Simulation summary

MgLaGeSi (I41/amd), compare: mixture
functional: DFT (PBEsol)
E_g (PBEsol): 0.00 eV

ordered LiTa0.125Nb0.875O3 (R3), substitutional In on the Ta site
functional: the study of a defect (r2SCAN, along one configuration coordinate)
defect luminescence FWHM at 300 K: 0.73 eV
defect electron-phonon coupling strength (Huang-Rhys S): 25.7

TiW31 (Fm-3m), (110) surface
functional: DFT (r2SCAN)
surface energy: 3.5 J/m^2

Fe2ZrSi2(105) slab (I4/mmm)
functional: DFT (r2SCAN)
surface energy: 2.1 J/m^2

MnFe2Co3 (P4/mmm)
functional: r2SCAN, from the Fermi surface
average plasma frequency: 4.73 eV

BaThP2O8 (C2/c)
functional: DFT (r2SCAN)
shear modulus μ: 26 GPa
Young's modulus: 69 GPa

SrMg2Ga2N4 (P4/m), neutral Ga vacancy, Ga-rich
functional: DFT (r2SCAN)
defect formation energy: 6.2 eV

PbK2Te2 (C2/c)
functional: r2SCAN+rVV10
magnetic moment per atom: 0.0 μB/atom

Ir6Ba7O19 (C2/m)
functional: DFT (r2SCAN)
volume per atom: 15 Å3/atom
lab value: volume = 14.58 Å³/atom (diffraction)

Fe9Zr2Th (R-3m)
functional: DFT (r2SCAN)
compression modulus: 137 GPa

TaSc16Bi15S48 (R3)
functional: hybrid DFT (HSE06)
calculated E_g: 0.9 eV

L12-ordered AgCu3(221) slab
functional: RPBE
surface energy: 1.0 J/m^2

Ca4LiB3N6 (Im-3m), neutral B vacancy
functional: DFT (r2SCAN)
vacancy-induced change in total magnetic moment: 1 μ_B

GaNi4Ge (Pmc21)
functional: DFT (r2SCAN)
calculated E_g: 0.0 eV

SrZn2Sb2 (P-3m1), (0001) surface
functional: DFT (r2SCAN)
surface energy: 0.3 J/m^2

HfCoGa (P-62m), (11-21) surface
functional: DFT (r2SCAN)
remark: on the CoGa side of (11−21), with the saddle 0.66 eV below the gas
E_a(H2O(g) dissociative adsorption, r2SCAN): 0.00 eV

Ga2Ca3N4(101) slab (C2/c), against: water
functional: DD-RSH-CAM, as a correction to r2SCAN+rVV10
E_vac − E_VBM (DD-RSH-CAM): 3.77 eV
E_vac − E_CBM (DD-RSH-CAM): 0.18 eV

Ru5Hf4Dy (P4/mmm)
functional: DFT (r2SCAN)
Wulff shape elongation: 1
flatness of the Wulff polyhedron: 1.2
proportion of the equilibrium particle surface occupied by the dominant facet type: 21 %
area-averaged γ of the equilibrium crystal shape (ECS): 2.40 J/m^2
energy of formation of a 5 nm nanocrystal: -0.457 eV per atom
sphericity of the Wulff shape: 0.95

Ta3AsTe3 (P63/m)
functional: DFT (PBEsol)
volume per atom: 23 Å3/atom

NbOs (Pm-3m)
functional: DFT (r2SCAN)
magnetic moment per atom: 0.0 μB/atom

Lu15BiZr16O56 (C2)
functional: DFT (r2SCAN)
volume per atom: 16 Å3/atom

Sb4SiSe8 (F-43m)
functional: r2SCAN+rVV10
mass density: 5.09 g cm⁻³
energy relative to the most stable decomposition products: 39 meV/atom
cohesive energy: 3.19 eV per atom

In4PdSr (Cmcm), neutral In vacancy, In-rich regime
functional: DFT (r2SCAN)
defect formation energy: 1.1 eV

AlKTe2 (I4/mcm)
functional: hybrid DFT (HSE06)
calculated E_g^dir: 2.59 eV
calculated electronic band gap E_g with SOC included: 2.33 eV
mass density: 4.06 g cm⁻³
energy relative to the most stable decomposition products: 11 meV/atom